Simulation summary

formula & symmetry & case & expt. & functional & remark & result \\
\hline
niobium disulfide & P$\bar{3}$m1, trigonal & at 8 GPa & - & PET-OMat-S (machine-learned potential) & doubtful: it includes the strain energy of another functional's geometry & ΔH relative to the trigonal prismatic 2H polytype 8.04 meV atom⁻¹ \\
Al$_3$As$_2$Sb & P3m1, trigonal & -3% biaxial strain in the (11-20) plane & - & DFT-PBE & - & out-of-plane strain normal to (11$\bar{2}$0) 2.020 % \\
CuScH$_2$F$_2$ & R3m, rhombohedral & - & - & revTPSS & doubtful: it includes the strain energy of another functional's geometry & formation energy -1.35 eV atom⁻¹ \\
Sn$_3$Ge$_6$Si & R3m, rhombohedral & -1% biaxial strain in the (0001) plane & - & GFN1-xTB (tight binding) & - & total energy per atom referenced to zero strain 1.943 meV atom⁻¹; average in-plane stress (σ$_{xx}$ + σ$_{yy}$)/2 (tensile > 0) -1.150 GPa \\
Ga$_4$P$_3$As & P$\bar{4}$m2, tetragonal & -2.4% biaxial strain in the (001) plane, other dimensions held & - & DFT (LDA) & - & lowest ω$_{opt}$(Γ) (< 0 if imaginary) 69.48 cm⁻¹ \\
Mn3Co3Al2 & P-4m2 & - & - & DFT-PBEsol & - & DOS within ~0.2 eV of E$_F$ 1.197 states/eV per atom; spin polarization near the Fermi level -23.91 %; maximum local spin moment 2.444 μB \\
Ti$_3$Ca$_2$BaO$_9$ & Cmmm, orthorhombic & at 1.5 GPa & - & DFT (r2SCAN) & - & cell volume per atom 11.8 Å3/atom \\
PbGe$_3$Se$_4$ & Cm, monoclinic & +2% biaxial strain in the (010) plane & - & DFT-PBEsol & - & calculated band-gap energy 0.00 eV \\
Mg4HfTiO8 & P2221 & - & - & SevenNet-0 (machine-learned potential) & - & formation energy -3.00 eV atom⁻¹ \\
yttrium niobate & P2$_1$, monoclinic & -3% biaxial strain in the (001) plane, other dimensions held & unstrained YNbO4 (monoclinic fergusonite, C2/c): band gap 4.55 eV (powder, UV-vis diffuse reflectance) & rev-vdW-DF2 & - & calculated minimum direct band gap 2.688 eV \\
Sn$_4$C$_3$Ge & P6$_3$mc, hexagonal & - & - & DFT (LDA) & - & cell volume per atom 17.7 Å3/atom \\
Al4P3As & Amm2 & -1% biaxial strain in the (001) plane & - & DFT-PBE & - & largest Al–ligand distance in the first coordination shell 2.445 Å; out-of-plane strain normal to (001) 0.959 % \\
GeTi$_3$O$_8$ & R3m, rhombohedral & - & - & DFT (LDA) & - & calculated band-gap energy 3.50 eV \\
rock-salt TiN & Fm-3m & -1.5% biaxial strain in the (110) plane & - & MEAM (force field) & without LO-TO splitting & maximum zone-center phonon frequency (no LO-TO splitting) 592 cm⁻¹ \\
Mg$_3$EuCs$_4$F$_{12}$ & R$\bar{3}$m, rhombohedral & - & - & PBE+U & - & cell volume per atom 18.5 Å3/atom \\
Ni$_2$CoRuSi$_8$ & P4mm, tetragonal & - & - & DFT-PBEsol & - & unit-cell edge length a 3.799 Å; c-axis length 11.03 Å; ρ 5.240 g/cc; average nearest-neighbor distance 2.318 Å \\
AlScLa$_2$S$_6$ & P4/mmm, tetragonal & - & - & hybrid DFT (HSE06) & - & calculated band-gap energy 1.67 eV \\
InZn$_2$AgTe$_4$ & I$\bar{4}$2m, tetragonal & - & - & HSE06@PBE & - & calculated minimum direct band gap 1.415 eV \\
ordered Ba0.5Ca0.5WO4 & I-4, No. 82 & - & - & DFT-PBEsol & doubtful & hole effective mass (harmonic mean over directions) 2.375 m_0 \\
CsKAs2F12 & P-1 & - & - & DFT (r2SCAN) & doubtful: it includes the strain energy of another functional's geometry & formation energy -2.65 eV atom⁻¹ \\
AlB3N4 & P3m1 & -2% biaxial strain in the (11-20) plane & - & DFT-PBE & - & total energy per atom referenced to zero strain 15.14 meV atom⁻¹; average in-plane stress (σ$_{xx}$ + σ$_{yy}$)/2 (tensile > 0) -16.53 GPa \\
HgCdSe$_2$ & R3m, rhombohedral & -1% biaxial strain in the (0001) plane & - & PET-OMAD-S (machine-learned potential) & - & total energy per atom referenced to zero strain 1.404 meV atom⁻¹; average in-plane stress (σ$_{xx}$ + σ$_{yy}$)/2 (tensile > 0) -0.810 GPa \\
SnHfPb$_2$O$_6$ & P4/m, tetragonal & - & - & HSE06@PBE & - & calculated minimum direct band gap 3.447 eV \\
TaGeSi & I4mm, tetragonal & +1.5% biaxial strain in the (001) plane & - & DFT-PBE & - & unit-cell edge length a 3.394 Å; c-axis length 8.323 Å; ρ 9.758 g/cc; average nearest-neighbor distance 2.739 Å; shortest Ta nearest-neighbour distance 2.745 Å; largest Ta–ligand distance in the first coordination shell 2.828 Å \\
B1 rubidium fluoride & - & - & density 3.843 g/cm³ (rock salt, polycrystal), a = 5.63 Å (NaCl structure, x-ray diffraction) & DFT-PBE & - & ρ 3.666 g/cc; average nearest-neighbor distance 2.871 Å; unit-cell edge length a 5.741 Å; average distance from the Rb site to its 6 nearest neighbors 2.871 Å \\
wurtzite ZnSe & P63mc & - & band gap 2.8 eV (wurtzite, 0 K, direct) & GW (G0W0 from PBE) & - & calculated band-gap energy 2.42 eV \\
VHfCN & P4/mmm & - & - & SevenNet-l3i5 (machine-learned potential) & - & formation energy -0.86 eV atom⁻¹ \\
t-zirconia & - & +0.75% uniaxial strain along [110] & - & PET-OMAD-S (machine-learned potential) & - & total energy per atom referenced to zero strain 0.788 meV atom⁻¹; uniaxial tensile stress (negative in compression) 3.029 GPa \\
MoW$_2$Si$_6$ & C2/m, monoclinic & -4.5% biaxial strain in the (001) plane & - & PET-OMAD-S (machine-learned potential) & - & cell volume per atom 12.5 Å3/atom \\
AgHgClBr & P3m1 & - & - & PET-OMat-S (machine-learned potential) & - & Hill-averaged shear modulus G$_H$ 1.40 GPa; VRH-averaged elastic modulus E 4.10 GPa; elastic constant C$_{11}$ 18.51 GPa; elastic constant C$_{12}$ 16.70 GPa; elastic constant C$_{13}$ 21.19 GPa; elastic constant C$_{33}$ 40.26 GPa \\
InBN2 & R3m & - & - & WC & - & calculated minimum direct band gap 0.765 eV \\
FeMnSr$_2$O$_6$ & P4/mmm, tetragonal & - & - & DFT (r2SCAN) & - & magnetic moment 0.70 μB per atom \\